DFT results

Calculations on a ruthenium-on-palladium substitution (RuPd) in InPd in Pm$\bar{3}$m (1 in 16) with HSE06 yield a density of states within about 0.4 eV of the Fermi energy of 0.259 states/eV per atom. Calculations on Li$_3$Cu$_4$ in C2/m with PBEsol yield a density of states within about 0.4 eV of the Fermi energy of 0.297 states/eV per atom. With PET-MAD-S 1.6 (machine-learned potential), we obtain for ordered CdS$_{0.75}$Te$_{0.125}$Se$_{0.125}$ in Pm an isotropic shear modulus μ (Hill approximation) of 15.41 GPa, a polycrystalline Young's modulus (Hill) of 42.27 GPa, a max. Γ phonon freq. (computed cell) of 293.4 cm^-1, an alloy formation enthalpy from the R3m parent compounds Cd$_4$S$_3$Te and Cd$_4$S$_3$Se of 0.898 meV per atom, a Poisson's ratio ν$_H$ in the Hill approximation of 0.371 and a longitudinal wave velocity of the polycrystalline aggregate of 3.876 km s⁻¹. Calculations on B2 AuCs with PET-OMAD-S+D3(BJ) (machine-learned potential) yield a volume per atom of 32.5 Å³ per atom. Experiment gives it a volume of 38.60 Å³/atom (293 K, diffraction). Calculations on the (001) surface plane of NiPd$_4$Fe$_4$ in I4/mmm (7.2 Å film) with r2SCAN yield a net spin moment of 1.64 μB per atom. Calculations on CoIrRu$_2$ in P$\bar{6}$m2 with LDA yield a density of states within about 0.4 eV of the Fermi energy of 1.114 states/eV per atom, a spin polarisation near the Fermi level of 0.61 % and a largest single-site spin moment (m$_{max}$) of 0.787 μ_B. Calculations on a bromine-on-tellurium substitution (BrTe) (site 2 of 2) in La$_4$AsTe$_3$ in Cmmm (1 in 12) with r2SCAN yield a cell parameter a of 9.136 Å, a length of lattice vector b of 12.81 Å, a lattice parameter c of 4.495 Å, an average of the 6 shortest interatomic distances from the doping site of 3.199 Å and a relative change in volume per atom of -0.903 %. Calculations on As substituting for P in Ba2ScP2 in C2/c (1 in 12) with HSE06 yield a density of states within about 0.4 eV of the Fermi energy of 0.533 states/eV per atom.